Simulation summary

r2SCAN run on Cd2SeTe (P-4m2) finished: calculated largest energy gap near the Fermi level = 0.924 eV, calculated energy separation between the highest filled and lowest empty states = 0.924 eV
PBE run on BrCl5K6 (C2/m) finished: calculated largest energy gap near the Fermi level = 4.867 eV, calculated energy separation between the highest filled and lowest empty states = 4.867 eV
PBE run on double perovskite Ba2MoNiO6 (Fm-3m), neutral vacancy on the oxygen sublattice, 30-atom supercell (remark: doubtful) finished: calculated largest energy gap near the Fermi level = 0.309 eV
LDA run on F4InTi (P-43m) finished: calculated largest energy gap near the Fermi level = 3.237 eV, calculated energy separation between the highest filled and lowest empty states = 0.000 eV
HSE06 run on AlGa5N5P (R3), neutral vacancy on the nitrogen sublattice (site 1 of 3), 24-atom supercell (remark: doubtful: the moment doesn't fit the electron count, so bands are partly filled on this k-mesh) finished: calculated largest energy gap near the Fermi level = 2.405 eV, calculated energy separation between the highest filled and lowest empty states = 0.000 eV, net magnetic moment of the simulation cell (spin only) = 0.500 μ_B, largest atomic spin magnetic moment = 0.071 μ_B
HSE06+D3(BJ) run on CaF2 (Fm-3m), neutral interstitial oxygen, 24-atom supercell finished: calculated largest energy gap near the Fermi level = 6.178 eV, calculated energy separation between the highest filled and lowest empty states = 6.178 eV; vs lab value: undoped CaF2 (fluorite, Fm-3m): band gap = 12.2 eV (low temperature)
PBEsol run on CdMg2O4Zn (Pmm2), boron substitutional on zinc, 1/4 substitution finished: calculated largest energy gap near the Fermi level = 1.057 eV, calculated energy separation between the highest filled and lowest empty states = 0.000 eV
WC run on ScGa2AlN4 (P-42m), Ge substituting for Sc, 1 in 4 finished: calculated largest energy gap near the Fermi level = 2.406 eV, calculated energy separation between the highest filled and lowest empty states = 0.000 eV
PBE0@PBE run on beta-N4Si3, carbon substitutional on nitrogen (site 1 of 2), 1/16 substitution finished: calculated largest energy gap near the Fermi level = 2.464 eV, calculated energy separation between the highest filled and lowest empty states = 2.381 eV, net magnetic moment of the simulation cell (spin only) = 1 μ_B, largest atomic spin magnetic moment = 0.227 μ_B; vs lab value: undoped N4Si3 (amorphous): band gap = 5.0 eV (298 K)
PBE run on Li8O6Sn (R-3) finished: calculated largest energy gap near the Fermi level = 4.065 eV, calculated energy separation between the highest filled and lowest empty states = 4.065 eV
rev-vdW-DF2 run on S2ScTl (P6_3/mmc) finished: calculated largest energy gap near the Fermi level = 0.858 eV, calculated energy separation between the highest filled and lowest empty states = 0.858 eV; vs lab value: band gap = 1.51 eV (optical)
optB88-vdW run on AlAs2Ga (P3m1) finished: calculated largest energy gap near the Fermi level = 0.924 eV, calculated energy separation between the highest filled and lowest empty states = 0.924 eV
HSE03 run on Cd2Hg2Se3Te (Pm), neutral vacancy on the tellurium sublattice, 32-atom supercell finished: calculated largest energy gap near the Fermi level = 1.257 eV, calculated energy separation between the highest filled and lowest empty states = 1.257 eV
PW91 run on C9Ge5SiSn3 (P31m), bismuth substitutional on tin, 1/6 substitution (remark: doubtful: the moment doesn't fit the electron count, so bands are partly filled on this k-mesh) finished: calculated largest energy gap near the Fermi level = 0.796 eV, calculated energy separation between the highest filled and lowest empty states = 0.000 eV
HSEsol run on IPZn2, sulfur substitutional on phosphorus in a sheet, 1/9 substitution (remark: doubtful) finished: calculated largest energy gap near the Fermi level = 1.037 eV
mBJ run on Ge2N6SiZn3 (C2/m) finished: calculated largest energy gap near the Fermi level = 2.565 eV, calculated energy separation between the highest filled and lowest empty states = 2.565 eV
PBEsol run on alpha-PbO2-type O2Ti, neutral interstitial lithium, 24-atom supercell finished: calculated largest energy gap near the Fermi level = 2.580 eV, calculated energy separation between the highest filled and lowest empty states = 0.000 eV; vs lab value: O2Ti (Pbcn): band gap = 3.18 eV (powder, nanostructure, valence-loss EELS and UV-VIS diffuse reflectance)
PBE run on AlGaInP3 (Imm2), neutral vacancy on the phosphorus sublattice (next to 2 Al and 2 Ga), 30-atom supercell finished: calculated largest energy gap near the Fermi level = 0.852 eV, calculated energy separation between the highest filled and lowest empty states = 0.000 eV
vdW-DF-cx run on Ruddlesden-Popper Ba2ZrO4 (I4/mmm) finished: calculated largest energy gap near the Fermi level = 3.025 eV, calculated energy separation between the highest filled and lowest empty states = 3.025 eV
PBE run on CdMgO2 (P3m1) finished: calculated largest energy gap near the Fermi level = 0.814 eV, calculated energy separation between the highest filled and lowest empty states = 0.814 eV
r2SCAN run on scheelite-type AsO4Y, calcium substitutional on yttrium, 1/4 substitution finished: calculated largest energy gap near the Fermi level = 4.639 eV, calculated energy separation between the highest filled and lowest empty states = 0.000 eV
PBEsol run on Cs2Hg3S4 (Ibam) finished: calculated largest energy gap near the Fermi level = 1.736 eV, calculated energy separation between the highest filled and lowest empty states = 1.736 eV; vs lab value: band gap = 2.81 eV (direct)
PBE0 run on InGaSSe (P-6m2), P substituting for S, 1 in 8 finished: calculated largest energy gap near the Fermi level = 1.072 eV, calculated energy separation between the highest filled and lowest empty states = 0.000 eV
HSE06@PBE run on beta-Ge3N4 (P6_3/m), carbon substitutional on nitrogen (site 2 of 2), 1/16 substitution (remark: doubtful) finished: calculated largest energy gap near the Fermi level = 2.045 eV
LDA run on Ga4TeSe3 (P3m1) finished: calculated largest energy gap near the Fermi level = 0.320 eV, calculated energy separation between the highest filled and lowest empty states = 0.320 eV
HSE06+D3(BJ) run on 4H-GeC (P63mc), under -2% of biaxial strain in the (0001) plane finished: calculated largest energy gap near the Fermi level = 2.865 eV, calculated energy separation between the highest filled and lowest empty states = 2.865 eV
LDA run on rhombohedral graphite (C) (R-3m), neutral O interstitial, 32-atom cell finished: calculated largest energy gap near the Fermi level = 0.557 eV, calculated energy separation between the highest filled and lowest empty states = 0.275 eV; vs lab value: undoped C (phase not stated): band gap = 5.2 eV
B3LYP run on Mg3Al2N4 (C2/c) finished: calculated largest energy gap near the Fermi level = 4.617 eV, calculated energy separation between the highest filled and lowest empty states = 4.617 eV
B3LYP run on AlGa2N3 (Cm) finished: calculated largest energy gap near the Fermi level = 4.354 eV, calculated energy separation between the highest filled and lowest empty states = 4.354 eV; vs lab value: AlGa2N3 (alloy, P63mc): band gap = 4.09 eV (film, photoluminescence peak)
PBE run on Ge3N8Si3 (C2), oxygen substitutional on nitrogen (site 2 of 4), 1/16 substitution finished: calculated largest energy gap near the Fermi level = 1.136 eV, calculated energy separation between the highest filled and lowest empty states = 0.339 eV
PBE run on MgO2Zn (Cm) finished: calculated largest energy gap near the Fermi level = 1.746 eV, calculated energy separation between the highest filled and lowest empty states = 1.746 eV; vs lab value: Mg0.5Zn0.5O (alloy): band gap = 4.5 eV (film)
PBEsol run on Mg2ZnO3 (P-3m1) finished: calculated largest energy gap near the Fermi level = 2.222 eV, calculated energy separation between the highest filled and lowest empty states = 2.222 eV